compound; space group; method; E_form [eV/atom]; measured
half-Heusler YPdSb; -; DFT-PBE; -1.13; -
RbMnF4; P21/c, monoclinic; r²SCAN+U; -2.97; -
K2NaMnF6; P4/mnc, tetragonal; r²SCAN+U; -3.02; -
Ba2CuUO6; I4/m; r²SCAN+U; -2.84; -
Zr5Sn3Ge; P63/mcm, hexagonal; DFT-r2SCAN; -0.78; -
Re5Os2B4; R3m, rhombohedral; DFT-r2SCAN; -0.23; -
Li9Sm3Hg4; C2, monoclinic; DFT-r2SCAN; -0.27; -
HfCo; Pnma, orthorhombic; DFT-r2SCAN; -0.25; HfCo (Pm-3m): formation enthalpy -85.6 kJ/mol, or -0.4436 eV/atom (298 K, direct synthesis calorimetry)
PrCo4B3; P4/nbm, tetragonal; DFT-PBE; -0.23; -
Mn2Ir4AlSb; P4/mmm; DFT-r2SCAN; -0.47; -
rock salt ytterbium arsenide; -; DFT-r2SCAN; -1.40; formation enthalpy -61.8 kcal/mol (NaCl structure)
LiAlGe2P4; I-4, tetragonal; r²SCAN+rVV10; -0.35; -